Formula & Symmetry & System & Theory & Remark & top zone-centre optical mode [1/cm] & experiment \\
\hline
Y2ScAlS6 & #146 & - & r2SCAN meta-GGA & without LO-TO splitting & 349 & - \\
CdCN$_2$ & R-3m & - & HSE06 hybrid DFT & doubtful: differences from other cells or methods may come from unequal k-meshes, smearings or other settings; without LO-TO splitting & 2087 & - \\
Ru-Pt-Ni compound Ru$_2$PtNi & Cmmm & - & MACE-MPA-0 (machine-learned potential) & without LO-TO splitting & 198 & - \\
cuprite (Cu$_2$O) & - & - & r2SCAN meta-GGA & without LO-TO splitting & 646 & highest zone-centre phonon 605 cm⁻¹ (cuprite, single crystal, infrared reflectance with Kramers-Kronig transformation) \\
karelianite (V$_2$O$_3$) & - & - & GGA-PBEsol & doubtful; without LO-TO splitting & 633 & - \\
anatase-type TaNO & - & -4.5% biaxial strain in the (001) plane & PET-MAD-S 1.6+D3(BJ) (machine-learned potential) & without LO-TO splitting & 811 & unstrained TaNO (P21/c): highest zone-centre phonon 835 cm⁻¹ (powder, Raman at ambient conditions) \\
SbBr$_3$ & P-1 & at 4 GPa & r2SCAN+D3(BJ) & without LO-TO splitting & 209 & - \\
Sn2Ge4SiC & Fmm2 & +0.8% uniaxial strain along [001] & HSE06 hybrid DFT & without LO-TO splitting & 571 & - \\